Simulation summary

When SiC (F-43m) is measured, the bulk modulus is 225 GPa (β (3C), 298 K, from elastic constants). When 3C-silicon carbide (space group F-43m) is calculated with vdW-DF2, the bulk modulus is 192 GPa.
When eta-TiNi3 is calculated with PBE, the elastic constant C33 is 361 GPa, the elastic constant C44 is 84.6 GPa and the elastic constant C66 is 102 GPa.
When ZrPt (space group Cmcm) is calculated with PBE+D3, the lattice constant a is 3.385 Å, the lattice constant b is 10.318 Å and the lattice constant c is 4.292 Å.
When Na3AlF6 (space group P21/c) is calculated with HSE06, the electronic permittivity is 1.79.
Measurements on ZnSb (Pbca) find a shear modulus of 32.16 GPa (single crystal, 300 K, Hill average of ultrasonic elastic constants), a Young's modulus of 80.6 GPa (single crystal, 300 K, Hill average of ultrasonic elastic constants) and a Poisson's ratio of 0.253 (single crystal, 300 K, Hill average of ultrasonic elastic constants). We ran revPBE on orthorhombic ZnSb (space group Pbca) and found that its isotropic shear modulus is 26.7 GPa, its isotropic Young's modulus is 66.3 GPa, its isotropic Poisson's ratio is 0.243, its elastic constant C11 is 73.5 GPa, its elastic constant C12 is 26.8 GPa and its elastic constant C13 is 25.9 GPa.
When NaCeP2Se6 (space group P2_1/c) is calculated with LDA, the lattice constant a is 11.808 Å, the lattice constant b is 7.545 Å, the lattice constant c is 11.410 Å and the cell angle β is 111.72 degrees.
In the lab, TiCo (Pm-3m) shows a = 2.994 Å (bcc, 298 K). When B2 TiCo (space group Pm-3m) is calculated with rev-vdW-DF2, the lattice constant a is 2.959 Å.
Measurements on BiTeCl (P63mc) find a formation enthalpy of -165 kJ/mol (give or take 0.023, at 298 K, from vapour pressures). When bismuth tellurochloride (space group P6_3mc) is calculated with HSE06, the formation energy is -0.6 eV/atom.
As measured, MgNi3C (Pm-3m) has a Debye temperature of 284 K (calorimetric, T³ term of the low-temperature heat capacity). When antiperovskite MgNi3C is calculated with PBE+D3, the longitudinal speed of sound is 6.42 km/s, the transverse speed of sound is 3.05 km/s and the Debye temperature is 448 K.
When NaVSi2O6 (space group C2/c) is calculated with PBE+U, the computed least direct gap is 1.92 eV.
Experiment gives MnI2 (P-3m1) a band gap of 4.4 eV (film, 1 layer, scanning tunnelling microscopy and spectroscopy). When CdI2-type manganese(II) iodide (at the r2SCAN+U+rVV10 geometry) is calculated with CAM-B3LYP, the computed least direct gap is 6.31 eV.
When Sr2Co2O5 (space group Ima2) is calculated with LDA, the formation energy is -2.1 eV/atom.